DFT results

With DFT-r2SCAN, we obtain for LiLuSi$_2$N$_4$ (P2$_1$, #4) a total magnetic moment per atom of 0.00 Bohr magnetons per atom.
Calculations on FeVO(PO$_4$) (P$\bar{1}$, #2) with r²SCAN+U yield a V/N of 11.3 Å³ per atom.
Experimentally, CeO2 (Fm-3m) has a linear thermal expansion coefficient of 12.42 10⁻⁶/K. Calculations on fluorite CeO$_2$ with DFT-r2SCAN yield a mean linear thermal expansion coefficient at 300 K within the full quasi-harmonic approximation (r2SCAN) of 11.4 ×10⁻⁶ K⁻¹ and a degree of cancellation of the positive CTE contribution by negative thermal expansion (NTE) modes at T = 300 K, calculated with r2SCAN of 0.0 %.
As measured, As2O3 (P21/c) has a volume of 15.41 Å³/atom (diffraction). With DFT-PBE, we obtain for As2O3 (Fd-3m) a V/N of 20.9 Å³ per atom.
With PBE+U, we obtain for Na$_2$CuFeO$_4$ (sodium copper iron oxide) (C2/m, #12) (remark: the magnetic order is undecided) a total magnetic moment per atom of 0.00 Bohr magnetons per atom.
With DFT-r2SCAN, we obtain for TaWB$_2$O$_8$ (I$\bar{4}$m2, #119) a V/N of 8.9 Å³ per atom.
Calculations on K$_2$BaI$_4$ (potassium barium iodide) (Pbam, #55) with DFT-HSE06 yield a computed E$_g$ of 4.92 eV.
With DFT-PBE, we obtain for intermetallic Gd$_2$Mg$_3$Au$_5$ (R$\bar{3}$m, #166) a formation energy of -0.72 eV atom⁻¹.